First-principles data

Crystal	Space group	Method	Remark	Result	experimental value
Al2CaTe4	R-3m	optB88-vdW	-	density 4.29 g/cm3; energy above the lowest-energy combination of other phases 64 meV/atom	-
FeW4(N2)2(N3)22Br	P1	r²SCAN+rVV10	-	formation energy per atom 0.50 eV atom⁻¹	-
ClCuO2Sr2(0001) surface	R-3m	r2SCAN	-	ionization potential 5.57 eV	-
Al14Ca12O33(110) surface	I-4	r2SCAN	perhaps lowered by a distortion	surface energy 1.17 J/m^2	-
Cu11Sb3	Amm2	r2SCAN	-	magnetic moment 0.00 Bohr magnetons per atom	-
Ca2ScSi2	P4/mbm	r2SCAN	-	density 2.52 g/cm3; energy above the lowest-energy combination of other phases 131 meV/atom; cohesive energy 4.05 eV atom⁻¹; density of states at the Fermi energy 0.04 per eV per atom	-
pyrochlore Gd2O7Sn2	-	r2SCAN	-	compression modulus 184 GPa	bulk modulus = 193 GPa (polycrystal, ultrasonic resonance)
BBa3CsHfO12Ta2	P4bm	r2SCAN	-	mean atomic volume 15.7 A^3/atom	-
Ba13W10O39	R-3m	r2SCAN	-	shear modulus G 70 GPa; Young's modulus 178 GPa	-
Ni9O12Sc2	C2/m	r²SCAN+U	-	calculated energy gap 3.54 eV	-
CaBi2O4	C2/m	HSE06	-	calculated energy gap 3.72 eV	-
Ag2Ba2NiO2Se2	I4/mmm	r2SCAN	-	maximum on-site magnetic moment 1.55 Bohr magnetons; μ_0M 0.00 T	-
AgMo6Te6(20-1) surface	C2/m	r²SCAN+D4	-	surface energy 0.16 J/m^2	-
CaCoSi2(100) surface	P2_1/m	RPBE	on (100), N next to Ca, H to Si	E_ads(dissociated NH3, adjacent fragments, RPBE) -0.76 eV	-
F2MoO4Sn	P-1	r²SCAN+rVV10	-	density 4.74 g/cm3; energy above the lowest-energy combination of other phases 49 meV/atom; cohesive energy 5.01 eV atom⁻¹	-
Ta2MoHg	P4/nmm	PBEsol	-	density 15.37 g/cm3; density of states at the Fermi energy 1.18 per eV per atom	-